Computed values

PBEsol predicts that TiZrBi [I4/mmm, #139] has an atomic volume of 22 Å^3/atom.

HSE06 predicts that ScGaAl2N4 [Cmmm, #65] has a calculated VBM–CBM gap of 3.5 eV.

PBEsol predicts that Cs3SbTe3 [R3m] has a Debye temperature from elastic constants of 108.1 K.

r2SCAN+rVV10 gives Mn2CoGe [F-43m, #216] (remark: doubtful: the run may have ended in a false, metastable or unconverged electronic or spin state) a DOS within ~0.2 eV of E_F of 0.543 states/eV per atom, a Fermi velocity averaged over the Fermi surface of 3.811 10⁵ m/s, a DOS spin polarization near E_F of -31.02 % and a largest single-site spin moment (m_max) of 3.792 μ_B.

optB88-vdW gives MgTi2Cr [P4/mmm] an E_f of 0.0 eV/atom.

PBEsol predicts that Au2InGaO4 [Pnnm, #58] has a VRH shear modulus G of 44.96 GPa, an E_VRH of 122.8 GPa, a Poisson's ratio (Hill) of 0.365, an aggregate compressional wave velocity V_P of 4.586 km/s, a polycrystalline shear wave velocity of 2.111 km/s and a Debye temperature from elastic constants of 299.5 K.

PBEsol predicts that Ni8Ga [I4/mmm, #139] has a wavenumber of the lowest-lying optical phonon at the Brillouin zone centre (negative if imaginary) of 167.2 cm-1.

r2SCAN gives TiMoRu3Ni3 [P4mm] a basal-plane ρ_e-ph at room temperature of 22.69 μΩ cm, a phonon-limited electrical resistivity ρ_c at room temperature of 28.24 μΩ cm and an electronic MFP λ_e (T = 300 K) of 5.178 nm.

PBEsol gives PbSiC [Imm2, #44] (remark: doubtful: the k-mesh, or the interpolation on it, may be too coarse; without LO-TO splitting) a highest phonon wavenumber at q = 0 (without LO–TO splitting) of 668 cm-1.

HSE06+D3(BJ) predicts that SiP (silicon phosphide) [R-3m, #166] (+1% isotropic strain within the (0001) plane) has a calculated VBM–CBM gap of 1.0 eV. In experiments on unstrained SiP (Cmc21), the band gap is 1.71 eV.

HSE06 gives Cd2Mg2S3Se [Pmm2, #25] (pressurized to 2 GPa) a calculated E_g (direct) of 2.932 eV.

HSEsol gives YScCu2O2Se2 [P4mm, #99] a calculated E_g (direct) of 2.249 eV.

r2SCAN predicts that Ga3Al2Bi3Sb2 [C2, #5] (+2.4% isotropic strain within the (001) plane) has a unit cell dimension a of 14.35 Å, a b lattice parameter of 6.426 Å, a unit-cell parameter c of 10.02 Å, a ρ_calc of 5.919 g/cm³, an average nearest-neighbor distance of 2.715 Å and a shortest Ga–X distance (X in the first shell) of 2.688 Å.

PBEsol+DMFT gives Sc3CoAl3Si2 [P-62m, #189] a largest long-lived d-shell local moment in the paramagnetic state of 0.061 μ_B, a max. instantaneous d moment of 1.376 μ_B and an effective mass enhancement of 1.072.

HSE06 gives V4Au [I4/m, #87] an atomic volume of 14 Å^3/atom.

LDA gives hexagonal yttrium disilicide (ε_[0001] = +1.6%, uniaxial) an atomic volume of 18 Å^3/atom. As measured, unstrained YSi2 (P6/mmm) has a volume of 17.71 Å³/atom (diffraction).

r2SCAN gives SnPb3SSe2Te [Pmm2, #25] (remark: doubtful: the gap is so narrow that the bands may be crossed or inverted) a calculated VBM–CBM gap of 0.1 eV.

PBEsol predicts that Ba3Pd3Zn3CdSi2 [Cm, #8] has a ρ_calc of 6.370 g/cm³, an average nearest-neighbor distance of 2.668 Å, a unit cell dimension a of 7.642 Å, a b lattice parameter of 13.25 Å, a unit-cell parameter c of 6.189 Å and a β (conventional cell) of 114.3 degrees.

r2SCAN predicts that PbSiAs2 [I-42d, #122] has an E_f of 0.0 eV/atom.

PBEsol predicts that YNaSTe [R3m] has a wavenumber of the lowest-lying optical phonon at the Brillouin zone centre (negative if imaginary) of 85.30 cm-1.

HSE06 gives BeH2 (beryllium hydride) [I-42d, #122] a calculated VBM–CBM gap of 5.9 eV.

MACE-MPA-0 (machine-learned potential) gives Zr3Sc3Ru2Pt4 [I4/mmm, #139] a bulk elastic modulus of 151 GPa.

HSE06 predicts that LiNbO2 [P63/mmc] (+1% biaxial strain in the (10-10) plane) has an atomic volume of 10 Å^3/atom. When unstrained LiNbO2 (P63/mmc) is measured, the volume is 9.66 Å³/atom (diffraction).

r2SCAN predicts that TiIrRhPb [I-4m2, #119] (remark: without LO-TO splitting) has a highest phonon wavenumber at q = 0 (without LO–TO splitting) of 230 cm-1.

vdW-DF3-opt2 predicts that TlHF2 [R-3m, #166] (ε_[0001] = -0.5%, uniaxial) has an E_strained − E_unstrained of 0.008 meV/atom and a σ_uniaxial (tensile > 0) of -0.061 GPa.

r2SCAN gives ScInSSe [R3m, #160] a calculated E_g (direct) of 1.606 eV.

PBEsol predicts that NaClF2 [C2/m, #12] has an ε_s of 7.

PBEsol gives PdBaAs [P-6m2, #187] (same cell size and shape as LiBaAs) an elastic constant C13 of 35.94 GPa, an elastic constant C33 of 67.94 GPa, an elastic constant C44 of 24.53 GPa, a Poisson's ratio (Hill) of 0.306, an aggregate compressional wave velocity V_P of 3.560 km/s and a polycrystalline shear wave velocity of 1.882 km/s.

G0W0+BSE predicts that SrH2GeO2BrCl [Cm, #8] has a lowest direct exciton binding energy of 0.616 eV, a lowest dipole-allowed exciton energy of 3.806 eV and a n_BSE(589 nm) of 2.108.

optB88-vdW predicts that Ti2PdPtGe2 [P-4m2, #115] has a ΔH_mix relative to TiPtGe (F-43m) and TiPdGe (F-43m) of 0.783 meV/atom.

PBEsol+D3(BJ) gives Bi4Te4I3Cl [Cm, #8] a calculated E_g (direct) of 1.124 eV.

r2SCAN predicts that Mg2Cu2Al [Immm, #71] has an E_f of -0.2 eV/atom.